Simulation summary

crystal	space group	case	theory	remark	result	experiment
tetragonal ZnCr	P4/nmm	in the CrAl lattice	GGA-PBEsol	-	bulk modulus B0 145 GPa	-
rhombohedral TiSrH4	R-3m	-	GGA-PBEsol	-	volume 10.4 Å³ per atom	-
Co2PdSi2	P4/mbm	-	GGA-PBEsol	-	electronic density of states near the Fermi level (within about 0.2 eV) 0.544 states/eV per atom	-
rhombohedral Cd4Mg3Se7	R3m	-	PET-MAD-S 1.6 (machine-learned potential)	-	formation energy per atom -1.06 eV atom⁻¹	-
trigonal GaAlN2	P3m1	uniaxial [11-20] strain of +2.4%, laterally clamped	r²SCAN	-	directional harmonic mean hole mass ⟨1/mh*⟩⁻¹ 0.636 m0; strain energy per atom 7.420 meV per atom; applied uniaxial stress (σ > 0 for tension) 9.159 GPa	-
tetragonal CuAu3	I4/mmm	-	MS1	-	electronic density of states near the Fermi level (within about 0.2 eV) 0.258 states/eV per atom; Fermi-surface average of vF 11.55 10⁵ m/s	-
orthorhombic Co3Ag3Mo2	Amm2	in the Mo2Ru3Co3 lattice	TM	-	electronic density of states near the Fermi level (within about 0.2 eV) 1.066 states/eV per atom	-
NiPtO4	P-3m1	-1% uniaxial strain along [0001]	r2SCAN+rVV10	-	a-axis lattice constant 2.965 angstrom; unit-cell parameter c 24.89 angstrom; volumetric mass density 8.351 g/cm^3; average nearest-neighbor distance 1.958 angstrom; shortest Pt nearest-neighbour distance 2.000 angstrom; maximum first-shell Pt–neighbour separation r_max 2.001 angstrom	-
tetragonal TiInCu2NaSe4	P-42m	in the Cu2AgInTiSe4 lattice	GGA-PBEsol	doubtful	directional harmonic mean hole mass ⟨1/mh*⟩⁻¹ 1.056 m0	-
trigonal Mo6NbTaTi	P312	biaxial ε∥ = -0.75%, (0001) plane	r²SCAN	-	volume 16.1 Å³ per atom	-
tetragonal NiCuSr2O3Se	P4/nmm	-	GGA-PBEsol	-	volume 14.8 Å³ per atom	-
trigonal Pt2SnS4Se2	P3m1	biaxial ε∥ = +0.75%, (0001) plane	r2SCANh	-	computed energy gap 1.25 eV	-
tetragonal InNiLa2Mg	P4/mmm	under +4.5% shear between [110] and [001]	HSE	-	electronic density of states near the Fermi level (within about 0.2 eV) 0.620 states/eV per atom; strain energy per atom 4.416 meV per atom; shearing stress 1.099 GPa	-
orthorhombic Ga2MnPO8	Cmmm	-	PET-OMat-S (machine-learned potential)	without LO-TO splitting	highest phonon wavenumber at q = 0 (without LO–TO splitting) 777 cm^-1	-
monoclinic Cr2GaNaO8	C2/m	biaxial ε∥ = +1.2%, (100) plane	r²SCAN	-	computed energy gap 2.26 eV	-
ZrPt3SSe7	Cm	-	HSE	-	computed direct gap Eg,dir 1.042 eV	-
RhCuZn4	C2/m	-	rev-vdW-DF2	-	electronic density of states near the Fermi level (within about 0.2 eV) 0.337 states/eV per atom	-
tetragonal AgMg2CaSi	I4mm	in the BaMg2AgSi lattice	GGA-PBEsol	-	average nearest-neighbor distance 2.799 angstrom; mean bond length between the Ca site and its 16 nearest neighbours 3.589 angstrom	-
tetragonal InBa3O4F	I4/mcm	-	HSE06+BSE	-	RI at 589 nm (incl. excitons) 2.049	-
HfSi3C4	P-43m	Imm2 order with 50% unlike pairs	GFN1-xTB (tight binding)	-	computed energy gap 1.77 eV	-
orthorhombic C5H7Cl2N5	Pnma	-	HSE06+D3	-	a-axis lattice constant 13.38 angstrom; b-axis length 6.500 angstrom; unit-cell parameter c 9.443 angstrom; volumetric mass density 1.683 g/cm^3; average nearest-neighbor distance 1.210 angstrom	a = 13.441, b = 6.477, c = 9.368 Å (150 K, diffraction, on the paper's own axes)
cubic Ni	Fm-3m	+0.75% uniaxial strain parallel to [111]	OFR2	-	magnetization M 0.67 μB per atom	unstrained Ni (fcc, Fm-3m): saturation moment per atom = 0.606 μB (0 K)
triclinic AlPdAg5	P1	pressurized to 8 GPa	GGA-PBEsol	-	computed energy gap 0.00 eV	-
triclinic SnTiMg4O8	P-1	-	r²SCAN	-	volumetric mass density 3.837 g/cm^3; average nearest-neighbor distance 1.957 angstrom; a-axis lattice constant 5.695 angstrom; b-axis length 6.004 angstrom; unit-cell parameter c 6.005 angstrom; mean bond length between the Sn site and its 6 nearest neighbours 2.088 angstrom	-
hexagonal Fe6PtCo	P-6m2	-	HSEsol	not the ground state	electronic density of states near the Fermi level (within about 0.2 eV) 0.443 states/eV per atom; spin polarization P close to the Fermi level -57.05 %; largest local magnetic moment (spin contribution) 3.212 μ_B	-
orthorhombic NiPtFeMn	Pmmm	-	LDA	-	electronic density of states near the Fermi level (within about 0.4 eV) 0.982 states/eV per atom; largest local magnetic moment (spin contribution) 2.910 μ_B	-
monoclinic C2H4P4	Cc	-	r2SCAN+rVV10	doubtful	effective mass of electrons 5.00 m0	-
trigonal Hg4Mg2SSe5	P3m1	-	HSE	-	computed direct gap Eg,dir 0.450 eV	-
Ca2MgNi4Al3	P-4m2	-	WC	doubtful: it includes the strain energy of another functional's geometry	formation energy per atom -0.34 eV atom⁻¹	-
CsKTeF6	P312	+1.2% shear strain between [0001] and [11-20]	PBEsol+D3	-	strain energy per atom 0.097 meV per atom; shearing stress 0.106 GPa	-
WMo2S2Te4	P3m1	+1% uniaxial strain along [11-20]	vdW-DF2	-	volume 26.7 Å³ per atom	-
rhombohedral AlRuBi2O6	R-3	biaxial ε∥ = +1%, (0001) plane	MACE-MPA-0 (machine-learned potential)	-	strain energy per atom 2.123 meV per atom; mean in-plane stress σ∥ (positive = tensile) 2.779 GPa	-